{"formula": "CaAlSiN3", "sg": "Cc", "xc": "SCAN", "computed smallest valence-to-conduction band separation at the same k-point [eV]": 3.84, "experiment": "CaAlSiN3 (alloy, Cmc21): band gap = 5.0 eV"}
{"formula": "YbAgGe", "sg": "P-62m", "xc": "SCAN", "ΔHf [eV per atom]": -0.6}
{"formula": "Fe4O5", "sg": "Cmcm, no. 63", "xc": "B3LYP", "Fe spin moment [Bohr magnetons]": 3.86, "O spin moment [Bohr magnetons]": 0.21}
{"formula": "Gd4GaSbS9", "sg": "Aea2, no. 41", "xc": "PBE0", "Gd spin moment [Bohr magnetons]": 6.99}
{"formula": "tetragonal strontium molybdate", "xc": "RPBE", "optical dielectric constant": 3.39}
{"formula": "LuPd3", "sg": "Pm-3m", "xc": "LAK", "unit-cell edge length a [Å]": 4.145, "experiment": "a = 4.036 Å (diffraction)"}
{"formula": "corundum-type Ti2O3", "sg": "R-3c", "xc": "optB86b-vdW", "atomic volume [A^3/atom]": 10, "experiment": "volume = 10.53 Å³/atom (diffraction)"}
{"formula": "Eu3Fe5O12", "sg": "Ia-3d", "xc": "r2SCAN+D4", "ΔHf [eV per atom]": -2.4}
{"formula": "ZnBr2 (zinc bromide)", "sg": "I41/acd, no. 142", "xc": "RPBE", "remark": "it relaxed far from the starting structure", "computed electronic band gap [eV]": 3.6}
{"formula": "Ba3Zr2S7", "sg": "P42/mnm, no. 136", "xc": "optB88-vdW", "computed smallest valence-to-conduction band separation at the same k-point [eV]": 0.98, "experiment": "band gap = 1.28 eV (single crystal, 295 K, photoluminescence peak)"}
{"formula": "h-terbium indate", "xc": "optB88-vdW", "atomic volume [A^3/atom]": 14, "experiment": "volume = 14.14 Å³/atom (273 K, diffraction)"}
{"formula": "alpha-cadmium arsenide", "sg": "I41/acd, no. 142", "xc": "revPBE+D3", "unit-cell edge length a [Å]": 12.634, "c-axis length [Å]": 25.004, "experiment": "a = 12.653, c = 25.458 Å (centered tetragonal, single crystal, X-ray diffraction)"}
{"formula": "palladium cobaltate delafossite", "xc": "PBE0", "isotropic shear modulus [GPa]": 103, "Young's modulus (isotropic average) [GPa]": 270, "isotropic transverse contraction ratio": 0.308, "elastic constant C11 [GPa]": 355, "elastic constant C12 [GPa]": 139, "elastic constant C13 [GPa]": 133}
{"formula": "Sm2Mn3Sb4S12", "sg": "C2/m, no. 12", "case": "structure relaxed at the r²SCAN level", "xc": "LC-ωPBE", "remark": "4f levels left out", "computed electronic band gap [eV]": 6.0, "experiment": "optical gap = 1.5 eV"}
{"formula": "pyrite-type rhodium diselenide", "sg": "Pa-3, no. 205", "xc": "MS2", "net magnetization [μB per atom]": 0.0}
{"formula": "rhombohedral trinickel disulfide", "xc": "rVV10", "atomic volume [A^3/atom]": 14, "experiment": "volume = 13.60 Å³/atom (diffraction)"}
{"formula": "Mo2BC (molybdenum borocarbide)", "sg": "Cmcm, no. 63", "xc": "r2SCAN+D4", "ΔHf [eV per atom]": -0.3}
{"formula": "orthorhombic lead(II) chloride", "xc": "revTPSS", "atomic volume [A^3/atom]": 26, "experiment": "volume = 25.91 Å³/atom (diffraction)"}
{"formula": "half-Heusler GdPdBi", "xc": "r2SCAN0", "unit-cell edge length a [Å]": 6.703, "experiment": "a = 6.691 Å (300 K, powder X-ray diffraction)"}
{"formula": "anglesite (lead(II) sulfate)", "xc": "vdW-DF2", "ΔHf [eV per atom]": -1.5, "experiment": "formation enthalpy = -918.4 kJ/mol (BaSO4 type, 298 K)"}
{"formula": "stannite-type copper cobalt tin sulfide", "xc": "B3LYP", "atomic volume [A^3/atom]": 21, "experiment": "volume = 19.63 Å³/atom (diffraction)"}
{"formula": "B2 ZrIr", "xc": "vdW-DF2", "unit-cell edge length a [Å]": 3.384, "experiment": "a = 3.318 Å (diffraction)"}
{"formula": "Mn3Si", "sg": "Fm-3m", "xc": "r2SCAN", "Mn spin moment [Bohr magnetons]": 3.08, "experiment": "ordered moment = 0.19 μB (single crystal, for Mn, single-crystal neutron diffraction)"}
{"formula": "layered perovskite Sr2RuO4", "sg": "I4/mmm", "xc": "r2SCAN0", "atomic volume [A^3/atom]": 14, "experiment": "volume = 13.60 Å³/atom (diffraction)"}